| Compound | Symmetry | System | Theory | Remark | Result | experiment |
|---|---|---|---|---|---|---|
| Ga₂AlP₂As | P3̄m1 | pressurized to 6 GPa | GGA-PBEsol | - | near-Fermi-level density of states (DOS, window half-width ≈ 0.2 eV) 0.403 states/eV per atom | - |
| lithium rhenate(VII) | I4̄ | - | r²SCAN | - | calculated band gap E_g 4.69 eV | - |
| HfSnSe₄ | P2/m | - | vdW-DF-cx | - | near-Fermi-level density of states (DOS, window half-width ≈ 0.4 eV) 0.279 states/eV per atom | - |
| In₂N | R3̄m | - | PET-MAD-S 1.6 (machine-learned potential) | - | average volume per atom 17.5 Å³ per atom | - |
| defect chalcopyrite manganese selenogallate | - | -3.6% (001) biaxial strain | v2-sregTM | - | largest atomic spin magnetic moment 4.280 μB | unstrained MnGa2Se4 (I-4): ordered moment = 4.8 μB (for Mn, neutron powder diffraction at 4.2 and 3 K) |
| C₃BrN | P2₁/m | - | PBEsol+D3 | - | average volume per atom 16.4 Å³ per atom | - |
| ordered Mg₀.₅Cd₀.₅S | R3̄m | - | RS-DDH | - | calculated band gap E_g 2.56 eV | - |
| MgCd₅S₄Te₂ | P1 | - | r²SCAN | - | average volume per atom 27.9 Å³ per atom | - |
| CaMgBiCl | R3̄m | - | vdW-DF3-opt1 | doubtful | electron effective mass 0.34 m0 | - |
| Sc₂GaAlN₄ | P4/mmm | - | GGA-PBEsol | - | second-order elastic constant C13 131.6 GPa; second-order elastic constant C33 373.4 GPa; second-order elastic constant C44 176.1 GPa; VRH Poisson's ratio 0.205; polycrystalline longitudinal sound velocity 9.323 km s⁻¹; S-wave velocity of the polycrystalline material 5.679 km s⁻¹ | - |
| ordered In₀.₅Al₀.₅P | P4̄m2 | +0.5% (110) biaxial strain | SevenNet-l3i5 (machine-learned potential) | - | strain energy per atom 0.372 meV per atom; avg. in-plane stress (+ = tension) 0.510 GPa | - |
| Cs₂AuAs | Cmcm | -0.75% (001) biaxial strain | AM05 | - | average volume per atom 36.5 Å³ per atom | - |
| Zr3S5Te | P3m1 | -1.5% uniaxial strain along [11-20] | r2SCAN+D3(BJ) | - | average volume per atom 23.8 Å³ per atom | - |
| Cd₃Zn₃S₅Se | P3m1 | - | r²SCAN | - | formation energy -0.86 eV/atom | - |
| Cd₄PbS₄Se | R3m | - | HISS | - | calculated E_g^dir 2.401 eV | - |
| TaGe | Pnma | - | HSE | - | near-Fermi-level density of states (DOS, window half-width ≈ 0.2 eV) 0.524 states/eV per atom | - |
| Cs₂Hg₃Pb₂S₈ | P1̄ | - | HSE12s | - | calculated band gap E_g 2.07 eV | - |
| Cd₅HgS₄Se₂ | C2 | - | HISS+SOC | doubtful: it includes the strain energy of another functional's geometry | E_mix (ref. Hg₃S₂Se and Cd₃S₂Se, both C2) 6.866 meV per atom | - |
| Ba4TeO3 | Pm-3m | - | GGA-PBEsol | - | average volume per atom 27.8 Å³ per atom | - |
| In₂Ga₃P₂Bi₃ | R3m | - | GGA-PBEsol | without LO-TO splitting | highest-frequency Γ mode without LO–TO splitting 323 1/cm | - |
| Ba2Sb2S5 | P21/c | - | r2SCAN+D3(BJ) | - | electron effective mass 0.59 m0 | - |
| Mg₅ZnTe₆ | P31m | - | PET-OMat-S+D3(BJ) (machine-learned potential) | - | modulus of rigidity (Hill average) 12.05 GPa; Hill-averaged Young's modulus 32.82 GPa; highest Γ-point phonon frequency of the simulation cell 267.6 1/cm; E_mix (ref. ZnTe and MgTe, both P63mc) 7.448 meV per atom; VRH Poisson's ratio 0.362; polycrystalline longitudinal sound velocity 3.688 km s⁻¹ | - |
| Pd₃SeS₅ | P3m1 | - | r2SCAN+D3(BJ) | - | average volume per atom 17.7 Å³ per atom | - |
| MgCdHg₃S₅ | R3m | -3% (101̄0) biaxial strain | PET-MAD-S 1.6 (machine-learned potential) | - | strain energy per atom 9.130 meV per atom; avg. in-plane stress (+ = tension) -2.010 GPa | - |
| YAlTe₃ | P2₁/m | - | GGA-PBEsol | - | K_0 21 GPa | - |
| Nb₂PtAl₃ | P3m1 | - | vdW-DF-cx | - | near-Fermi-level density of states (DOS, window half-width ≈ 0.2 eV) 0.716 states/eV per atom | - |
| YAsO₂F₂ | P4̄m2 | - | HSE06+BSE | - | median photon energy of the optical transitions 5.624 eV | - |
| Ti₄In₃ | P6/mmm | - | SevenNet-0 (machine-learned potential) | - | K_0 132 GPa | - |
| SrZn2P | I-4m2 | on the lattice of SrAu2P | GGA-PBEsol | - | near-Fermi-level density of states (DOS, window half-width ≈ 0.2 eV) 0.381 states/eV per atom; mean carrier speed at the Fermi energy 5.445 10⁵ m/s; intraband plasma frequency ω_p (isotropic average) 3.889 eV; ab-plane unscreened plasma frequency 4.197 eV; intraband plasma frequency ω_p (E ∥ c) 3.184 eV; product of resistivity and electron mean free path, averaged over directions 19.69 10⁻¹⁶ Ω m² | - |
| Co₇Cu | Fm3̄m | - | HSE | - | formation energy -0.11 eV/atom | - |
| MgCdHg₂SeTe₃ | Cm | - | GGA-PBEsol | - | average volume per atom 32.6 Å³ per atom | - |
| CuCdGaS₃ | Cm | - | HSE | - | electron effective mass 0.18 m0 | - |